DFT results

According to AM05, ordered Hg0.5Zn0.5S (11-20) [R3m] (5.9 Å film) has a calculated smallest direct gap of 1.885 eV.
According to PBE0, Sc2CSe (11-20) [R3m] (7.6 Å film) has a calculated smallest direct gap of 2.418 eV.
At the HSE06@PBE level, the (10-10) surface of CsICl2 [R-3m] (3.6 Å film) shows a calculated smallest direct gap of 4.038 eV.
According to DFT-PBEsol, B1 PbSe (001) (9.2 Å film) has a calculated smallest direct gap of 0.682 eV. Measurements on bulk PbSe (rocksalt, Fm-3m) find a smallest direct gap of 0.29 eV (300 K, direct).
At the DFT-PBEsol level, cubic Na3PS4 (001) (6.9 Å film) shows a calculated smallest direct gap of 2.691 eV. Experiment gives bulk Na3PS4 (P-421c) a band gap of 4.05 eV (powder, UV-vis diffuse reflectance).
At the PBE+D3(BJ) level, the (010) surface of KSb2 [C2/m] (6.3 Å film) (remark: doubtful: the gap is so narrow that the bands may be crossed or inverted) shows a calculated smallest direct gap of 0.199 eV.
According to HSE06@PBE, HfSnO4 [P21/m] has a calculated smallest direct gap of 4.627 eV.
At the HSE06@PBE level, α-cristobalite SiO2 (100) [P43212] (5.1 Å film) shows a calculated smallest direct gap of 7.504 eV. Experimentally, bulk SiO2 (P42/mnm) has an optical gap of 8.75 eV (single crystal, 290 K, optical absorption threshold).
According to HSE06@PBE, the (11-20) surface of HfSiC2 [R3m] (8.3 Å film) has a calculated smallest direct gap of 1.570 eV.
According to DFT (r2SCAN), the (11-20) surface of InGa2AlSb4 [R3m] (6.6 Å film) has a calculated smallest direct gap of 0.614 eV.
At the DFT-PBEsol level, ordered Cd0.5Zn0.5O (11-20) [P3m1] (6.8 Å film) shows a calculated smallest direct gap of 0.912 eV.
At the DFT (LDA) level, ordered Mg0.5Zn0.5Te (110) [Pmc21] (7.8 Å film) shows a calculated smallest direct gap of 2.017 eV.